Calculated properties

[HSE06 hybrid DFT] Ga2SeTe2, two-dimensional structure, constrained to the Sb2SeTe2 lattice (remark: doubtful: this k-mesh is coarse for a metal): work function Φ = 6.20 eV
[DFT (PBE)] KCrP2S7 in C2: lattice constant a = 8.641 Å, lattice constant b = 9.791 Å, lattice constant c = 6.592 Å, density ρ = 2.265 g/cm3, average nearest-neighbour interatomic distance = 2.208 Å, ∠(a, c) of the conventional cell = 97.05 degrees; vs expt.: a = 8.515, b = 9.585, c = 6.305 Å (X-ray diffraction, on the paper's own axes)
[DFT (PBE)] CoPdF4 in Cmmm, +1.5% biaxial strain in the (001) plane, other dimensions held: average nearest-neighbour interatomic distance = 2.057 Å, minimum first-shell distance around F = 1.988 Å, maximum distance from F to its first-shell neighbors = 2.267 Å
[DFT (PBE)] PbSi3C2Ge2 in Cmm2, P = 5 GPa: volume = 16.8 Å^3/atom
[r2SCAN+rVV10] GaBN2 in Pmm2 (remark: doubtful): directionally averaged hole effective mass (harmonic mean) = 0.670 m_e
[PBE+D3(BJ)] ReMoS2Se2 in P-6m2: magnetic moment per atom = 0.08 μ_B/atom
[GW (G0W0@PBE)] rhombohedral perovskite KNbO3, uniaxial [0001] strain of +1%: calculated energy band gap = 3.94 eV
[CHGNet 0.3.0 (machine-learned potential)] SnSiO4 in Cmmm, +2% biaxial strain in the (001) plane: lowest zone-center optical phonon frequency (negative if imaginary) = 134.4 cm⁻¹
[r2SCAN meta-GGA] ordered NaCl0.8Br0.2 in R-3m: calculated energy band gap = 5.12 eV
[GLLB-SC] SnZnO2 in P4mm, P = 4.5 GPa: conduction-band effective mass = 0.45 m_e
[DFT-LDA] Pb3ZrTi2O9 in P4mm, uniaxially strained by +1% along [001], zero transverse strain: calculated energy band gap = 1.47 eV
[DFT (PBEsol)] ordered PtGe0.5Si0.5 in P21/m: density ρ = 13.11 g/cm3, average nearest-neighbour interatomic distance = 2.441 Å, lattice constant a = 5.655 Å, lattice constant b = 3.653 Å, lattice constant c = 6.021 Å, ∠(a, c) of the conventional cell = 90.33 degrees
[r2SCAN meta-GGA] Ta2NbWMo2 in Cmm2, +1% biaxial strain in the (100) plane, other dimensions held: average nearest-neighbour interatomic distance = 2.776 Å, minimum first-shell distance around Nb = 2.785 Å, maximum distance from Nb to its first-shell neighbors = 2.836 Å
[DFT (PBE)] ordered V3Sn0.5Ge0.5 in Pm-3, (001) biaxial strain, ε = -3%: density ρ = 7.401 g/cm3, average nearest-neighbour interatomic distance = 2.392 Å, minimum first-shell distance around V = 2.174 Å, maximum distance from V to its first-shell neighbors = 3.045 Å, perpendicular strain ε⊥ along the (001) normal = 2.798 %
[MACE-MPA-0 (machine-learned potential)] La3TaO7 in Cmmm, (001) biaxial strain, ε = +0.5%: strain energy per atom = 0.507 meV/atom, mean biaxial stress (tension positive) = 1.036 GPa
[DFT (PBEsol)] Fe3Co4Ni2Sn3 in P-3m1 (remark: doubtful: it includes the strain energy of another functional's geometry): formation energy from the elements = 0.01 eV/atom
[GW (G0W0@PBEsol)] InB3N4 in P-6m2: calculated minimum direct energy gap = 1.253 eV
[HSE06 hybrid DFT] CrNbAs2Cl2 in P2/m: largest on-site spin moment = 2.524 μ_B
[PET-MAD-S 1.6 (machine-learned potential)] BaSrMg4Bi4 in P-3m1: formation energy from the elements = -0.79 eV/atom
[DFT (PBE)] ordered Hf0.4Ti0.6N in R-3m, uniaxially strained by +1% along [11-20], zero transverse strain: average nearest-neighbour interatomic distance = 2.176 Å, minimum first-shell distance around Hf = 2.215 Å, maximum distance from Hf to its first-shell neighbors = 2.231 Å
[MACE-MPA-0 (machine-learned potential)] Ga7AlN2As6 in R3m: isotropic shear modulus μ (Hill approximation) = 26.02 GPa, Hill-averaged Young's modulus = 69.65 GPa, single-crystal elastic constant C11 = 97.31 GPa, single-crystal elastic constant C12 = 60.77 GPa, single-crystal elastic constant C13 = 46.06 GPa, single-crystal elastic constant C33 = 150.1 GPa
[GFN1-xTB (tight binding)] ordered Ge0.25Si0.75 in P2/m, (100) biaxial strain, ε = -2.4%: strain energy per atom = 14.16 meV/atom, mean biaxial stress (tension positive) = -4.353 GPa
[DFT (PBE)] 21R-SiC in R3m, +0.75% uniaxial strain along [0001]: volume = 10.6 Å^3/atom; vs expt.: unstrained SiC (P3m1): volume = 10.34 Å³/atom (diffraction)
[DFT (PBE)] cubic RbCdF3 in Pm-3m, +2.25% shear deformation between [001] and [110] (remark: doubtful): directionally averaged hole effective mass (harmonic mean) = 1.007 m_e